Simulation summary

Task: estimate the PBEsol result for cubic MgLa$_{3}$O (No. 221) (under an applied pressure of 2 GPa).
Answer: average volume per atom 24.9 Å³/atom

Task: estimate the PBEsol result for FeRh4CuGa2 (P4/mmm).
Answer: average volume per atom 13.0 Å³/atom

Task: estimate the TM result for trigonal Hf$_{2}$Zr$_{3}$N$_{4}$ (No. 164) (under an applied pressure of 3 GPa).
Answer: average volume per atom 12.9 Å³/atom

Q: What does PBEsol give for orthorhombic Rb$_{2}$CuBrCl$_{2}$I (No. 38) (remark: not the ground state)?
A: The average volume per atom is 34.8 Å³/atom.

Task: estimate the rVV10 result for triclinic C$_{8}$H$_{6}$I$_{4}$ (No. 2).
Answer: average volume per atom 16.5 Å³/atom

Q: What does r2SCAN give for monoclinic PdPt$_{4}$ (No. 12) (+1% uniaxial strain parallel to [010])?
A: The average volume per atom is 15.3 Å³/atom.

Task: estimate the PET-MAD-S 1.6+D3(BJ) (machine-learned potential) result for W2MoS4Te2 (Cm) (+1% uniaxial strain along [010]).
Answer: average volume per atom 20.5 Å³/atom

Task: estimate the PBEsol result for monoclinic Mg$_{2}$Ta$_{2}$O$_{7}$ (No. 12) (-0.5% uniaxial strain parallel to [100]).
Answer: average volume per atom 13.5 Å³/atom

Task: estimate the SOGGA result for tetragonal LaVO$_{4}$ (+1% uniaxial strain parallel to [100]).
Answer: average volume per atom 14.9 Å³/atom
As measured, unstrained LaVO4 (P21/c) has a volume of 13.91 Å³/atom (diffraction).

Q: What does PBEsol give for tetragonal Zr$_{5}$Cu$_{3}$ (No. 123) ((001) in-plane biaxial strain of +1%)?
A: The average volume per atom is 18.3 Å³/atom.

Q: What does PBEsol give for tetragonal MnPd$_{5}$Si (No. 123) ((001) in-plane biaxial strain of +3.6%)?
A: The average volume per atom is 15.1 Å³/atom.

Q: What does LDA give for cubic Li$_{2}$PtBr$_{6}$ (No. 225)?
A: The average volume per atom is 26.3 Å³/atom.